Simulation summary

DD-r2SCANH with spin-orbit coupling run on cadmium phosphide (CdP4) (space group P2_1/c, no. 14) finished: calculated bandgap = 1.00 eV [experiment: optical gap = 1.0 eV (monoclinic, polycrystal, 300 K, optical absorption edge)]
DFT-HSE06 run on SnMgAsP (space group I2_12_12_1, no. 24) finished: calculated bandgap = 1.67 eV
DFT-r2SCAN run on LiSb3O8 (space group P2_1/c, no. 14) finished: calculated bandgap = 2.12 eV
DFT-HSE06 run on Tl2MgCl4 (space group I4/mmm) finished: calculated bandgap = 4.81 eV
DFT-HSE06 run on Na3AgO2 (space group Ibam) finished: calculated bandgap = 2.28 eV
DFT-r2SCAN run on L21 InTiCu2 finished: calculated bandgap = 0.00 eV
DD-r2SCANH run on Dy9Al5S21 (space group R3) (remark: 4f levels left out) finished: calculated bandgap = 3.75 eV
DFT-HSE06 run on potassium lanthanum niobium oxide (KLa2NbO6) (space group C2/m, no. 12) finished: calculated bandgap = 5.31 eV
r2SCAN+U run on Mn3Na5Sb2O10 (space group P1, no. 1) finished: calculated bandgap = 1.15 eV
DFT-HSE06 run on In3AlN4 (space group Cm) finished: calculated bandgap = 1.44 eV
r2SCAN+rVV10 run on Dy4SnTe3 (space group R-3m) (remark: 4f levels left out) finished: calculated bandgap = 0.00 eV
r2SCAN+rVV10 run on barium yttrium silver telluride (BaYAgTe3) (space group Cmcm, no. 63) finished: calculated bandgap = 1.02 eV
DFT-HSE06 run on sodium lutetium sulfide (NaLuS2) (space group R-3m, no. 166) finished: calculated bandgap = 3.30 eV
r2SCAN+rVV10 run on La4Te7 (space group P-42m) finished: calculated bandgap = 0.00 eV
DD-RSH-CAM with r2SCAN's spin-orbit coupling run on Tl2Te2O5 (space group P21/c) finished: calculated bandgap = 3.87 eV
DFT-HSE06 run on HgRuO4 (space group P2/c) finished: calculated bandgap = 1.05 eV
DFT-HSE06 run on potassium magnesium antimonide (KMgSb) (space group P4/nmm, no. 129) finished: calculated bandgap = 1.87 eV
DFT-HSE06 run on Sr3BO3As (space group P6_3/mmc, no. 194) finished: calculated bandgap = 2.78 eV
DFT-r2SCAN run on antiperovskite Sr3PbO (space group Pm-3m) (remark: without spin-orbit coupling) finished: calculated bandgap = 0.06 eV
DFT-HSE06 run on Tl2SiSe3 (space group P-1) finished: calculated bandgap = 2.05 eV [experiment: Tl2SiSe3 (phase not stated): band gap = 2.1 eV]
DFT-HSE06 run on α-MoNa2O4 finished: calculated bandgap = 5.98 eV [experiment: optical gap = 4.57 eV (absorption edge from [F(R)hv]^2 plot, UV-Vis diffuse reflectance)]
DFT-HSE06 run on KTaO8P2 (space group P2_1/c, no. 14) finished: calculated bandgap = 5.98 eV
r2SCAN+U run on LiGaTiO4 (space group Imma) finished: calculated bandgap = 3.34 eV
DFT-r2SCAN run on MnCo5 intermetallic (space group P-62m, no. 189) finished: calculated bandgap = 0.00 eV
r2SCANh run on CuPbTlAs2S5 (space group P-1, no. 2) finished: calculated bandgap = 2.08 eV
DFT-HSE06 run on indium selenide (In2Se) (space group P-3m1, no. 164) finished: calculated bandgap = 0.00 eV
DFT-HSE06 run on Sb2As3Se9 (space group P2_1/c, no. 14) finished: calculated bandgap = 1.69 eV
HSE06+D3 run on tin telluride (SnTe) (space group Pnma, no. 62) finished: calculated bandgap = 0.16 eV [experiment: SnTe (rock-salt, Fm-3m): band gap = 0.3 eV (0 K, direct)]
DD-r2SCANH with spin-orbit coupling run on BaGe6N8 (space group Imm2) finished: calculated bandgap = 4.79 eV
r2SCANh run on Na3VO4 (space group Pmn21) finished: calculated bandgap = 5.48 eV
DFT-r2SCAN run on CuAg2SbSe4 (space group I-42m, no. 121) finished: calculated bandgap = 0.00 eV
DFT-r2SCAN run on barium iron antimonide (BaFe4Sb12) (space group Im-3, no. 204) finished: calculated bandgap = 0.00 eV [experiment: band gap = 0 eV (a metal, no gap)]